When MnFe3 (P-6m2) is calculated with DFT (PBEsol) (remark: doubtful), the mean Fermi velocity is 3.325 10⁵ m/s.
We ran r2SCAN meta-GGA on CsCl-type LiAg (remark: doubtful) and found that its mean Fermi velocity is 10.76 10⁵ m/s.
We ran DFT (PBE) on BaSnCSe (R3m) (under 2 GPa) and found that its mean Fermi velocity is 2.106 10⁵ m/s.
When Cu3Au-type PdCu3 (initialized in form 2 of P4/mmm) is calculated with DFT (PBEsol) (remark: doubtful), the mean Fermi velocity is 6.145 10⁵ m/s.
When Li2InPb (Fm-3m) is calculated with PBE+SOC (remark: doubtful), the mean Fermi velocity is 10.39 10⁵ m/s.
When Ag3Au (Pm-3m) (in the Ag3In lattice) is calculated with optB88-vdW (remark: doubtful), the mean Fermi velocity is 10.10 10⁵ m/s.
When L12 Pt3Pb (Pm-3m) is calculated with rVV10 (remark: doubtful), the mean Fermi velocity is 2.860 10⁵ m/s.
We ran DFT-LDA on SiAl2 (P-3m1) (on the lattice of GaAl2) (remark: doubtful) and found that its mean Fermi velocity is 12.27 10⁵ m/s.
We ran r2SCAN meta-GGA on Mg2CoAg (P4/mmm) and found that its mean Fermi velocity is 5.082 10⁵ m/s.
When AuSbS2 (C2/m) (under 4 GPa) is calculated with DFT-LDA (remark: doubtful), the mean Fermi velocity is 8.276 10⁵ m/s.
When NiFe (P-6m2) (ε_[1-100] = -0.8%, uniaxial) is calculated with DFT (PBEsol), the mean Fermi velocity is 3.334 10⁵ m/s, the spin polarisation near the Fermi level is -46.06 %, the largest spin moment on one atom is 2.413 μB, the energy relative to the unstrained cell is 0.556 meV/atom and the uniaxial stress, positive in tension is -1.673 GPa. Experimentally, unstrained NiFe (alloy, Fm-3m) has an ordered moment of 2.6 μB (for Fe, neutron diffuse scattering).
When GaInNSb (R3m) is calculated with DFT-LDA (remark: doubtful), the mean Fermi velocity is 9.024 10⁵ m/s.